Compound & Symmetry & Case & lab value & Theory & Remark & Result \\
\hline
SrTaH$_7$ & P2$_1$/m & pressurized to 6 GPa & - & HSEsol & - & calculated smallest direct gap 2.158 eV \\
C$_8$H$_{26}$Al$_2$N$_4$ & P$\bar{1}$ & - & - & HSE06+D3 & - & calculated smallest direct gap 5.136 eV \\
InGaAl8As4P6 & Pm, No. 6 & -0.75% biaxial strain in the (001) plane & - & evGW@r2SCAN & - & calculated smallest direct gap 2.038 eV \\
Cd$_2$Hg$_2$Te$_3$S & P1 & -2% axial strain in the [001] direction & - & mBEEF & - & calculated smallest direct gap 0.267 eV \\
C$_3$F$_5$AuClN & P2$_1$/m & - & - & DSH & - & calculated smallest direct gap 6.806 eV \\
C8H18N2Te4 & C2/m & - & - & DD-RSH-CAM & - & calculated smallest direct gap 2.685 eV \\
Ge$_2$SnSiO$_8$ & Pmmm & +1% axial strain in the [001] direction & - & GW (G₀W₀@PBEsol) & - & calculated smallest direct gap 3.677 eV \\
K$_2$HfHF$_5$ & Amm2 & pressurized to 4 GPa & - & HSE06 & - & calculated smallest direct gap 6.947 eV; median energy of the optical transitions 14.54 eV \\
C$_{28}$H$_{32}$CdO$_9$ & C2 & - & - & HSE06+D3 & - & calculated smallest direct gap 3.843 eV \\
Ba$_2$I$_3$Br & P$\bar{3}$m1 & - & - & HSE06 & doubtful: two programs disagree under PBEsol & calculated smallest direct gap 3.615 eV \\
Cd3Zn2Se5 & I-4m2 & - & Cd0.6Zn0.4Se (alloy, hexagonal wurtzite, P63mc): band gap = 2.2 eV (film, 300 K, optical transmission) & HSE06 & - & calculated smallest direct gap 1.799 eV \\
B$_5$P$_2$Bi$_2$Sb & R3m & - & - & HISS+SOC & - & calculated smallest direct gap 1.037 eV \\